First-principles data

[revTPSS] Ba2GeO4 in I4/mmm: theoretical largest Eg near the Fermi energy = 2.712 eV, theoretical E_LUMO − E_HOMO = 2.712 eV
[PBEsol+U] thoreaulite (Ta2SnO6), substitutional Fe impurity at the Ta site, substitution level 1/8 (remark: doubtful: the moment doesn't fit the electron count, so bands are partly filled on this k-mesh): theoretical largest Eg near the Fermi energy = 0.889 eV, theoretical E_LUMO − E_HOMO = 0.000 eV
[DFT-r2SCAN] tetragonal Be4 Cd11 Ga1 Se16 in No. 121: theoretical largest Eg near the Fermi energy = 1.424 eV, theoretical E_LUMO − E_HOMO = 0.000 eV
[DFT-HSE06] anti-CdCl2-type cesium monoxide, neutral Li interstitial defect, supercell size: 36 atoms: theoretical largest Eg near the Fermi energy = 1.458 eV, net spin magnetic moment per cell = 1 Bohr magnetons, largest on-site spin moment = 0.014 Bohr magnetons; vs expt.: undoped Cs2O (R-3m): band gap = 2.0 eV (approximate)
[HISS] HP-Bi2O3 in P31c, Ge substituting for Bi (3-fold site), 1 in 16 (remark: doubtful: the cell isn't fully relaxed): theoretical largest Eg near the Fermi energy = 2.507 eV, theoretical E_LUMO − E_HOMO = 2.507 eV, net spin magnetic moment per cell = 1 Bohr magnetons, largest on-site spin moment = 0.140 Bohr magnetons; vs expt.: Bi2O3 (phase not stated): band gap = 2.8 eV (n-type electrode)
[DFT-HSE06] trigonal Ba3 Mn1 O9 Sn2 in No. 164: theoretical largest Eg near the Fermi energy = 1.824 eV, theoretical E_LUMO − E_HOMO = 1.824 eV, largest on-site spin moment = 2.959 Bohr magnetons
[DFT-HSE06] monoclinic Ge3 Sn1 Te4 in No. 6, neutral Ge vacancy (site 3 of 3), supercell size: 32 atoms: theoretical largest Eg near the Fermi energy = 0.623 eV, theoretical E_LUMO − E_HOMO = 0.000 eV
[DFT-HSE06] monoclinic Ag2 K2 S4 Zr1 in No. 5, neutral S vacancy, supercell size: 36 atoms: theoretical largest Eg near the Fermi energy = 2.743 eV, theoretical E_LUMO − E_HOMO = 2.743 eV
[DD-RSH-CAM] monoclinic lanthanum orthovanadate in No. 14: theoretical largest Eg near the Fermi energy = 6.909 eV, theoretical E_LUMO − E_HOMO = 6.909 eV; vs expt.: band gap = 3.5 eV (monoclinic monazite, powder)
[DFT-HSE06] rhombohedral Mn1 O6 V2 Zr1 in No. 146 (remark: doubtful): theoretical largest Eg near the Fermi energy = 2.184 eV
[DFT (LDA)] monoclinic Al3 As5 Ga3 Sb1 in No. 6: theoretical largest Eg near the Fermi energy = 0.203 eV, theoretical E_LUMO − E_HOMO = 0.203 eV
[HSE06+D3(BJ)] monoclinic Mg1 O6 Sn3 Zn2 in No. 8, neutral Sn vacancy (site 1 of 3), supercell size: 24 atoms: theoretical largest Eg near the Fermi energy = 1.597 eV, theoretical E_LUMO − E_HOMO = 1.256 eV
[DFT-HSE06] CdSnWO6 in P42nm, neutral Cd vacancy, 36-atom cell (remark: doubtful: the run may have ended in a false, metastable or unconverged electronic or spin state): theoretical largest Eg near the Fermi energy = 1.888 eV, theoretical E_LUMO − E_HOMO = 0.000 eV
[r2SCAN+D3(BJ)] cubic Ag4 O4 S1 Te1 in No. 198: theoretical largest Eg near the Fermi energy = 1.264 eV, theoretical E_LUMO − E_HOMO = 1.264 eV
[DFT (LDA)] perovskite lanthanum yttriate, substitutional Pb impurity at the Y site, substitution level 1/8: theoretical largest Eg near the Fermi energy = 2.485 eV, theoretical E_LUMO − E_HOMO = 0.000 eV
[DFT-r2SCAN] rhombohedral Pb3 S2 Se3 Sn2 in No. 160: theoretical largest Eg near the Fermi energy = 0.205 eV, theoretical E_LUMO − E_HOMO = 0.205 eV